Simulation summary

Cd2AsCl (R3m), at 2 GPa | DFT (PBE) | mass per unit volume 4.832 g/cm³ | mean distance to the closest neighbouring atom 2.607 Å | average nearest-neighbor distance at the 4-coordinate Cl site 2.831 Å
TiO2 (Fd-3m) | DFT (PBEsol) | mass per unit volume 1.822 g/cm³ | mean distance to the closest neighbouring atom 1.808 Å | lattice parameter along the a axis 8.350 Å | minimum nearest-neighbour distance for Ti 1.808 Å [experimental value: TiO2 (phase not stated): density 4.2 g/cm³ (300 K)]
NbReSSe3 (P3m1, No. 156) | rev-vdW-DF2 | mass per unit volume 7.458 g/cm³ | mean distance to the closest neighbouring atom 2.522 Å | lattice parameter along the a axis 3.378 Å | unit-cell edge length c 12.35 Å | average nearest-neighbor distance at the 6-coordinate Re site 2.475 Å
Na4GeO3 (Cc, No. 9) | DFT (r2SCAN) | mass per unit volume 2.930 g/cm³ | mean distance to the closest neighbouring atom 2.066 Å | lattice parameter along the a axis 5.617 Å | b-axis length 16.03 Å | unit-cell edge length c 5.713 Å | angle β between the conventional lattice vectors a and c 110.5 °
calcite-type GaBO3 (R-3c) | DFT (PBE) | mass per unit volume 4.785 g/cm³ | mean distance to the closest neighbouring atom 1.512 Å | lattice parameter along the a axis 4.628 Å | unit-cell edge length c 14.43 Å | average nearest-neighbor distance at the 6-coordinate Ga site 2.023 Å [experimental value: a = 4.566, c = 14.176 Å (single crystal, 100 K, single-crystal X-ray diffraction)]
CoCuAl2 (Pmc2_1, No. 26) | DFT (PBEsol) | mass per unit volume 5.943 g/cm³ | mean distance to the closest neighbouring atom 2.444 Å | lattice parameter along the a axis 4.026 Å | b-axis length 5.025 Å | unit-cell edge length c 4.875 Å | average nearest-neighbor distance at the 11-coordinate Cu site 2.562 Å
Cs2AuGaI6 (P4/mmm) | DFT (r2SCAN) | mass per unit volume 5.433 g/cm³ | mean distance to the closest neighbouring atom 3.095 Å | lattice parameter along the a axis 5.816 Å | unit-cell edge length c 11.69 Å | average nearest-neighbor distance at the 6-coordinate Ga site 2.854 Å
LaSn2Ge2 (P-3m1) | DFT (PBEsol) | mass per unit volume 6.690 g/cm³ | mean distance to the closest neighbouring atom 2.835 Å | lattice parameter along the a axis 4.798 Å | unit-cell edge length c 6.494 Å | average nearest-neighbor distance at the 4-coordinate Sn site 2.803 Å
α-titanium (P6_3/mmc, No. 194) | DFT (PBEsol) | mass per unit volume 4.766 g/cm³ | mean distance to the closest neighbouring atom 2.838 Å | lattice parameter along the a axis 2.898 Å | unit-cell edge length c 4.585 Å | average nearest-neighbor distance at the 12-coordinate Ti site 2.868 Å [experimental value: density 4.5 g/cm³ (298 K), a = 2.951, c = 4.683 Å (polycrystal, X-ray diffraction)]
LiAsSe2 (C2/m) | DFT (r2SCAN) | mass per unit volume 4.446 g/cm³ | mean distance to the closest neighbouring atom 2.483 Å | lattice parameter along the a axis 7.918 Å | b-axis length 7.922 Å | unit-cell edge length c 5.733 Å | angle β between the conventional lattice vectors a and c 95.09 °
rock-salt CaS (Fm-3m) | DFT (PBEsol) | mass per unit volume 2.682 g/cm³ | mean distance to the closest neighbouring atom 2.816 Å | lattice parameter along the a axis 5.632 Å | average nearest-neighbor distance at the 6-coordinate Ca site 2.816 Å [experimental value: density 2.58 g/cm³ (oldhamite, specific gravity), a = 5.695 Å (powder, 298 K)]
Sn3MoSe4Te4 (P3m1, No. 156) | rev-vdW-DF2 | mass per unit volume 6.587 g/cm³ | mean distance to the closest neighbouring atom 2.835 Å | lattice parameter along the a axis 3.708 Å | unit-cell edge length c 27.06 Å | average nearest-neighbor distance at the 6-coordinate Sn site 2.988 Å
Be2Zn3S3Se2 (R3m, No. 160) | DFT (PBEsol) | mass per unit volume 4.231 g/cm³ | mean distance to the closest neighbouring atom 2.261 Å | lattice parameter along the a axis 3.720 Å | unit-cell edge length c 46.01 Å | average nearest-neighbor distance at the 4-coordinate Be site 2.240 Å
barium lanthanum indate (I4mm, No. 107) | DFT (PBE) | mass per unit volume 6.586 g/cm³ | mean distance to the closest neighbouring atom 2.233 Å | lattice parameter along the a axis 4.198 Å | unit-cell edge length c 13.02 Å | avg. 1NN shell distance (Ba site) 2.437 Å
wurtzite GaP (P63mc) | DFT (LDA) | mass per unit volume 4.258 g/cm³ | mean distance to the closest neighbouring atom 2.334 Å | lattice parameter along the a axis 3.803 Å | unit-cell edge length c 6.271 Å | average nearest-neighbor distance at the 4-coordinate Ga site 2.336 Å [experimental value: GaP (P63mc): a = 3.842, c = 6.335 Å (nanostructure, synchrotron X-ray diffraction); GaP (cubic, F-43m): density 4.138 g/cm³ (300 K)]
PtAuZn2Ge2 (R-3m, No. 166) | DFT (PBE) | mass per unit volume 9.876 g/cm³ | mean distance to the closest neighbouring atom 2.624 Å | lattice parameter along the a axis 4.261 Å | unit-cell edge length c 21.43 Å | average nearest-neighbor distance at the 7-coordinate Zn site 2.797 Å
ZrNbO4 (C2/m) | DFT (PBEsol) | mass per unit volume 5.204 g/cm³ | mean distance to the closest neighbouring atom 2.008 Å | lattice parameter along the a axis 10.61 Å | b-axis length 4.082 Å | unit-cell edge length c 7.854 Å | angle β between the conventional lattice vectors a and c 111.4 °
ordered Mg0.8Cd0.2O (I4/m, No. 87) | DFT (PBE) | mass per unit volume 4.569 g/cm³ | mean distance to the closest neighbouring atom 2.095 Å | lattice parameter along the a axis 6.926 Å | unit-cell edge length c 4.388 Å | average nearest-neighbor distance at the 6-coordinate Cd site 2.285 Å
TaMnCoAl (F-43m, No. 216) | DFT (LDA) | mass per unit volume 10.79 g/cm³ | mean distance to the closest neighbouring atom 2.524 Å | lattice parameter along the a axis 5.830 Å | average nearest-neighbor distance at the 8-coordinate Co site 2.524 Å
Mg6SeTe5 (P3m1, No. 156) | DFT (PBEsol) | mass per unit volume 3.726 g/cm³ | mean distance to the closest neighbouring atom 2.728 Å | lattice parameter along the a axis 4.489 Å | average nearest-neighbor distance at the 4-coordinate Mg site 2.752 Å
indium sesquioxide (Pnma, No. 62) | DFT (PBEsol) | mass per unit volume 7.768 g/cm³ | mean distance to the closest neighbouring atom 2.138 Å | lattice parameter along the a axis 5.717 Å | b-axis length 3.169 Å | unit-cell edge length c 13.11 Å | minimum nearest-neighbour distance for In 2.095 Å [experimental value: In2O3 (D5_3, Ia-3): density 7.179 g/cm³]
MgYAuSn (F-43m, No. 216) | DFT (PBE) | mass per unit volume 7.762 g/cm³ | mean distance to the closest neighbouring atom 3.100 Å | lattice parameter along the a axis 7.160 Å | average nearest-neighbor distance at the 8-coordinate Sn site 3.100 Å
ordered WReS1.5Se2.5 (P3m1, No. 156) | PBE+D3(BJ) | mass per unit volume 9.174 g/cm³ | mean distance to the closest neighbouring atom 2.477 Å | lattice parameter along the a axis 3.200 Å | unit-cell edge length c 25.13 Å | average nearest-neighbor distance at the 6-coordinate Re site 2.501 Å
ordered CaZr0.5Hf0.5O3 (I4/m, No. 87) | DFT (PBE) | mass per unit volume 5.550 g/cm³ | mean distance to the closest neighbouring atom 2.161 Å | lattice parameter along the a axis 5.685 Å | unit-cell edge length c 8.254 Å | average nearest-neighbor distance at the 6-coordinate Hf site 2.081 Å